First-principles data

Crystal, Symmetry, Case, measured, Functional, V/N [Å^3/atom]
ZnMgO2, "P3m1, #156", periodic 3/3 multilayer, -, r2SCAN+rVV10, 11.7
PbSnBa2O6, "P4/mmm, #123", periodic 2/2 multilayer, -, PBEsol, 14.8
Hg2CuBS4, "I-4, #82", -, -, PBEsol+D3(BJ), 18.4
Al2SbAs, "P-42_1m, #113", periodic 2/2 multilayer, -, HSE06, 27.2
AlB2, P6/mmm, -, -, r2SCAN, 8.4
Al6NbTa, "P4/mmm, #123", periodic 1/1 multilayer, -, PET-OMAD-S (machine-learned potential), 15.6
Cu2Pd3Zn, "P-3m1, #164", -, -, r2SCAN, 13.5
Pb3In3Ir4, "P2/c, #13", periodic 2/2 multilayer, -, PBEsol, 20.4
V4Ta2TiZrGe4, "Pmm2, #25", periodic 2/2 multilayer, -, PET-OMat-S (machine-learned potential), 15.7
Al3Ni2, "I4/mmm, #139", -, -, r2SCAN, 12.5
SnInCu6, "P4/nmm, #129", periodic 2/2 multilayer, -, PBEsol, 13.7
δ1-MoN, -, -, MoN (P63mc): volume 10.01 Å³/atom (diffraction), PBEsol, 9.9
Sn2SrBaN4, "I-4, #82", periodic 1/1 multilayer, -, PET-OMat-S (machine-learned potential), 18.5
LuScMn2Ru2Ge4, C222, -, -, r2SCAN, 16.7
Ba2HFI2, "P2_1/m, #11", periodic 2/2 multilayer, -, PBEsol, 27.5
GaInCdZnAg2, "Pm, #6", periodic 1/1 multilayer, -, HSEsol, 18.5
CoIr2Fe, "P4/mmm, #123", -, -, PBEsol, 12.3
SrBaSb4, "P-1, #2", periodic 2/2 multilayer, -, PBEsol, 32.2
SrAsH, "R3m, #160", -, -, r2SCAN, 22.4
Ba2OTe, "P4/nmm, #129", -, "volume 31.49 Å³/atom (200 K, diffraction)", GAM, 34.3
Sn4Ca4SrBa3, "Pm, #6", -, -, PBEsol, 36.0
rock-salt CaO, Fm-3m, -, "volume 13.94 Å³/atom (298 K, diffraction)", SevenNet-0 (machine-learned potential), 14.2
Sn2Cr3V3, "R32, #155", periodic 1/1 multilayer, -, SevenNet-0 (machine-learned potential), 14.3
BaSrCd2Sb4, P4mm, 1 + 1 superlattice, -, PBEsol, 29.5
2H-AuAlO2, P63/mmc, -, -, MACE-MPA-0 (machine-learned potential), 11.4
Cd2MgCaBa2Sb2As2, "Cm, #8", -, -, MACE-MPA-0 (machine-learned potential), 30.2
BaSrNi2Zn2Si2Ge2, C222, 1 + 1 superlattice, -, HSE06, 19.2
BiInTeSe, "R3m, #160", periodic 1/1 multilayer, -, HSE06, 31.3
La2AgAuO4, P2, 2 + 2 superlattice, -, PBEsol, 17.8
MoVGe4, "Cmme, #67", periodic 2/2 multilayer, -, PBEsol, 14.6
PdTeSe, "P3m1, #156", periodic 3/3 multilayer, -, r2SCAN+D3(BJ)+SOC, 22.0
HfZrNi4Si4, Cmme, 2 + 2 superlattice, -, PBEsol, 13.3